* trigonal Cd2SSe in P3m1: DFT-LDA mean atomic volume 26 Å^3/atom
* monoclinic CNTi2V2 in C2/m, +1% (001) biaxial strain: DFT (r2SCAN) mean atomic volume 12 Å^3/atom
* gamma-InSe: PBE+D3(BJ) enthalpy of formation -0.5 eV per atom; vs lab value: formation enthalpy = -118 kJ/mol (at 298 K)
* trigonal BaCOSi in P3m1: SevenNet-l3i5 (machine-learned potential) (remark: without LO-TO splitting) maximum zone-center phonon frequency (no LO-TO splitting) 1030 cm-1
* TaNbO5 in I4mm: DFT-LDA theoretical direct band gap 1.215 eV
* Ge5Si3 in Pmm2: DFT-LDA enthalpy of formation 0.0 eV per atom
* cubic O3RuSr in Pm-3m, P = 6 GPa: DFT (PBEsol) (remark: not the ground state) average DOS within approximately ±0.2 eV of the Fermi level 0.643 states/eV per atom, spin polarization ratio near the Fermi energy 9.20 %, largest single-site spin moment (m_max) 0.809 μB; vs lab value: O3RuSr (Pnma): ordered moment = 1.4 μB (for Ru, at a low temperature, by neutron diffraction, on a powder)
* monoclinic Br3Cl3Ir2 in Pm: HSE03 theoretical direct band gap 2.275 eV
* tetragonal In4N5Y in I4/m, at the lattice parameters of YSc4N5: DFT (r2SCAN) mean NN distance 2.246 angstrom, mean In-site bond distance (CN = 6) 2.289 angstrom
* hexagonal NZr in P6_3/mmc: r2SCAN+rVV10 (remark: doubtful) avg. Fermi velocity vF 4.902 10⁵ m/s
* EuMnSb2 in I4/mmm: PET-OMat-S (machine-learned potential) (remark: not the ground state) lowest Γ-point phonon frequency excluding acoustic modes (imaginary reported as negative) -31.88 cm-1
* orthorhombic Co4TiW in Pmma: DFT (PBEsol) average DOS within approximately ±0.4 eV of the Fermi level 1.496 states/eV per atom, spin polarization ratio near the Fermi energy -9.97 %, largest single-site spin moment (m_max) 0.369 μB
* C14 Mn2Ti: rVV10 theoretical band gap 0.0 eV
* TiRuNi2Si8 in P2/m: PET-OMat-S (machine-learned potential) arithmetic mean of the Voigt and Reuss shear moduli 54.16 GPa, modulus of elasticity (Hill average) 143.6 GPa, Poisson's ratio (Hill) 0.326, longitudinal acoustic velocity (polycrystalline average) 6.700 km/s, isotropic aggregate VS 3.406 km/s, Debye temperature from elastic constants 465.4 K
* orthorhombic MoNb in Cmmm: PW91 mean atomic volume 17 Å^3/atom
* LaFeS3 in Pm-3m: DFT (PBEsol) lattice parameter along the a axis 4.505 angstrom, mass density 5.283 g/cm³, mean NN distance 2.439 angstrom
* trigonal NbS2 in P-3m1: GFN1-xTB (tight binding) (remark: without LO-TO splitting) maximum zone-center phonon frequency (no LO-TO splitting) 353 cm-1; vs lab value: NbS2 (3-layer polytype, R3m): highest zone-centre phonon = 450 cm⁻¹ (Raman spectroscopy)
* trigonal CoNi2Si6 in P-3m1, -4.5% (0001) biaxial strain: DFT (PBEsol) εzz (z normal to the (0001) plane) 3.077 %
* AlGaP2O8 in C2: DFT-LDA (remark: doubtful: it includes the strain energy of another functional's geometry) enthalpy of formation -2.7 eV per atom
* monoclinic LiO3Zn2 in C2/c: hybrid DFT (HSE06) theoretical band gap 0.0 eV
* rhombohedral IrRu3 in R-3m: DFT (PBE) average DOS within approximately ±0.2 eV of the Fermi level 1.027 states/eV per atom, avg. Fermi velocity vF 6.025 10⁵ m/s
* 4H-SiC in P63mc, +2% biaxial strain in the (11-20) plane: DFT (PBEsol) lowest Γ-point phonon frequency excluding acoustic modes (imaginary reported as negative) 186.5 cm-1, mean clamped-ion dielectric constant 7.319; vs lab value: unstrained SiC (4H, P63mc): electronic permittivity = 6.78 (along c)
* 1T-PtS2 in P-3m1: rev-vdW-DF2 lowest Γ-point phonon frequency excluding acoustic modes (imaginary reported as negative) 289.4 cm-1
* tetragonal PdV3Zn8 in P4/mmm: DFT (PBE) (remark: not the ground state; doubtful) lattice parameter along the a axis 3.828 angstrom, unit-cell parameter c 11.69 angstrom, mass density 7.585 g/cm³, mean NN distance 2.706 angstrom
* orthorhombic Al6Co2CuNiRh2 in Pmm2: DFT (PBE) average DOS within approximately ±0.4 eV of the Fermi level 0.361 states/eV per atom
* BiSb3S2Te4 in R3m, -1.2% biaxial strain in the (001) plane: PBE+D3(BJ) lattice parameter along the a axis 4.130 angstrom, unit-cell parameter c 58.41 angstrom, mass density 6.633 g/cm³, mean NN distance 2.908 angstrom, d_min(S–first shell) 2.712 angstrom, first-shell S bond distance (max.) 2.765 angstrom
* hexagonal MnMoN2 in P-6m2: WC (remark: not the ground state) average DOS within approximately ±0.2 eV of the Fermi level 0.490 states/eV per atom, avg. Fermi velocity vF 1.898 10⁵ m/s, spin polarization ratio near the Fermi energy 53.96 %, largest single-site spin moment (m_max) 2.647 μB
* trigonal C3PbSi2 in P3m1: DFT (PBEsol) mean atomic volume 13 Å^3/atom
* TiGeO4 in Pnc2: SCAN (remark: doubtful: it includes the strain energy of another functional's geometry) enthalpy of formation -2.6 eV per atom
* tetragonal CaCu2O2 in I4_1/amd, -1% (001) biaxial strain: DFT (PBE) theoretical band gap 1.5 eV
* B33 ZrNi in Cmcm, -1.6% biaxial strain in the (001) plane: DFT (r2SCAN) mean atomic volume 16 Å^3/atom; vs lab value: unstrained ZrNi (Cmcm): volume = 16.65 Å³/atom (diffraction)
* monoclinic O8SiSn3 in C2/m: DFT (PBEsol) theoretical band gap 1.3 eV